Simulation summary

CeLaFe2Ge2 (P4mm) was studied in PET-OMat-S (machine-learned potential), where its volume per atom equals 20 Å³ per atom.
ordered CuGa0.5Al0.5O2 (P-3m1) was studied in MACE-MPA-0 (machine-learned potential), where its volume per atom equals 11 Å³ per atom.
lead zirconate (PbZrO3) (Amm2) was studied in LDA, where its calculated E_gap equals 2.5 eV.
As measured, GaAl2N3 (alloy, P63mc) has a band gap of 4.87 eV (film, optical transmittance and reflectance). GaAl2N3 (Cm) (Cm order with 44% unlike pairs) was studied in GGA-PBE, where its calculated E_gap equals 3.1 eV.
NiBrI (R3m) ((0001) in-plane biaxial strain of -1.5%) was studied in GGA-PBE, where its largest local magnetic moment (spin contribution) equals 1.246 μB.
strontium chloride (SrCl2) (Pnnm) was studied in r²SCAN, where its softest optical mode frequency at q = 0 (negative if unstable) equals 45.46 cm^-1.
Within r²SCAN, Ca2CrP2O9 (P21/m) is found to have a largest local magnetic moment (spin contribution) of 2.170 μB.
Ge7C (Amm2) was studied in LDA, where its E_f equals 0.4 eV per atom.
Within GGA-PBE, calcium diazenide (CaN2) (I4/mmm) is found to have a volume per atom of 13 Å³ per atom.
Within GGA-PBEsol, InAlAsSb (Pmm2) (+1.2% uniaxial strain along [001]) (remark: without LO-TO splitting) is found to have a highest phonon wavenumber at q = 0 (without LO–TO splitting) of 324 cm^-1.
TlAgSe2 (I-4m2) was studied in GGA-PBEsol, where its E_f equals 0.0 eV per atom.
TaHfC2 (Pm) (strained +4.5% in shear between [001] and [010]) was studied in GGA-PBE, where its density of states N(E) averaged over approximately E_F ± 0.4 eV equals 0.255 states/eV per atom, its strain energy equals 17.36 meV atom⁻¹ and its shearing stress equals 10.36 GPa.